{"compound": "silver strontium tin sulfide Ag2SrSnS4", "space_group": "C2/m, no. 12", "method": "PBEsol", "cell volume per atom [A^3/atom]": 20.5}
{"compound": "ordered IrGe0.5Si0.5", "space_group": "P21, no. 4", "system": "under biaxial strain of +0.75% in the (001) plane", "method": "PET-MAD-S 1.6 (machine-learned potential)", "cell volume per atom [A^3/atom]": 14.1}
{"compound": "ordered Ge0.25Si0.75", "space_group": "R3m, no. 160", "system": "P = 1.5 GPa", "method": "PBE", "cell volume per atom [A^3/atom]": 20.9}
{"compound": "villiaumite (sodium fluoride)", "system": "P = 2 GPa", "method": "rSCAN", "cell volume per atom [A^3/atom]": 11.7, "experiment": "NaF (Fm-3m) at ambient pressure: volume = 12.44 Å³/atom (303 K, diffraction)"}
{"compound": "C5NbSi4", "space_group": "I-4m2, no. 119", "system": "[001] axis strained uniaxially by +1%", "method": "GFN1-xTB (tight binding)", "cell volume per atom [A^3/atom]": 11.9}
{"compound": "hafnium vanadium selenide HfVSe4", "space_group": "Pc, no. 7", "system": "under biaxial strain of +0.75% in the (001) plane", "method": "SevenNet-l3i5 (machine-learned potential)", "cell volume per atom [A^3/atom]": 22.4}
{"compound": "ordered Hf0.25Zr0.75O2", "space_group": "P-4m2, no. 115", "method": "PBE", "cell volume per atom [A^3/atom]": 11.5}
{"compound": "MgPbO2", "space_group": "P4/nmm", "system": "-0.8% uniaxial strain along [001]", "method": "LAK", "cell volume per atom [A^3/atom]": 18.8}
{"compound": "Co6TiSiGe5", "space_group": "P6mm", "system": "at 5 GPa", "method": "LDA", "cell volume per atom [A^3/atom]": 11.7}
{"compound": "MgS6Se2Zn7", "space_group": "P3m1, no. 156", "method": "PBEsol", "cell volume per atom [A^3/atom]": 20.4}
{"compound": "AlBNP", "space_group": "Cm", "method": "optB88-vdW", "cell volume per atom [A^3/atom]": 13.0}
{"compound": "SiTe2Ti", "space_group": "Pmm2, no. 25", "system": "P = 1.5 GPa", "method": "rev-vdW-DF2", "cell volume per atom [A^3/atom]": 24.0}
{"compound": "AlC3Nb4 MAX phase", "method": "MACE-MPA-0 (machine-learned potential)", "cell volume per atom [A^3/atom]": 13.1}
{"compound": "TiTa intermetallic", "space_group": "Cmmm, no. 65", "system": "under biaxial strain of +1% in the (010) plane", "method": "r2SCAN", "cell volume per atom [A^3/atom]": 17.7}
{"compound": "FeNiO2", "space_group": "C2/m", "system": "+1% uniaxial strain along [010]", "method": "PBEsol", "cell volume per atom [A^3/atom]": 9.1}
{"compound": "BaSrPb2O6", "space_group": "Imm2", "method": "r2SCAN", "cell volume per atom [A^3/atom]": 15.4}
{"compound": "lutetium gadolinium oxide LuGdO3", "space_group": "P3m1, no. 156", "method": "MACE-MPA-0 (machine-learned potential)", "cell volume per atom [A^3/atom]": 13.5}
{"compound": "KTaO3 (potassium tantalate)", "space_group": "Pm-3m, no. 221", "system": "under biaxial strain of -1% in the (001) plane", "method": "PBE", "cell volume per atom [A^3/atom]": 12.9, "experiment": "unstrained KTaO3 (Pm-3m): volume = 12.69 Å³/atom (298 K, diffraction)"}
{"compound": "barium hafnium tin oxide Ba3Hf2SnO9", "space_group": "Cmmm, no. 65", "system": "P = 10 GPa", "method": "PET-OMAD-S (machine-learned potential)", "cell volume per atom [A^3/atom]": 13.4}
{"compound": "ceria (CeO2)", "space_group": "Fm-3m, no. 225", "system": "under biaxial strain of -1% in the (111) plane", "method": "SevenNet-0 (machine-learned potential)", "cell volume per atom [A^3/atom]": 13.5, "experiment": "unstrained CeO2 (Fm-3m): volume = 13.18 Å³/atom (298 K, diffraction)"}
{"compound": "HS", "space_group": "F-43m, no. 216", "method": "LDA", "cell volume per atom [A^3/atom]": 10.0}
{"compound": "hafnium cobalt ruthenium silicide Hf2CoRu3Si4", "space_group": "C222, no. 21", "method": "PET-OMat-S (machine-learned potential)", "cell volume per atom [A^3/atom]": 15.0}
{"compound": "Cs2Pb2Cl3Br3", "space_group": "P4mm", "method": "PET-MAD-S 1.6 (machine-learned potential)", "cell volume per atom [A^3/atom]": 39.3}
{"compound": "KCo2In9 intermetallic", "space_group": "P6/mmm, no. 191", "method": "PBE", "cell volume per atom [A^3/atom]": 24.4, "experiment": "volume = 23.63 Å³/atom (293 K, diffraction)"}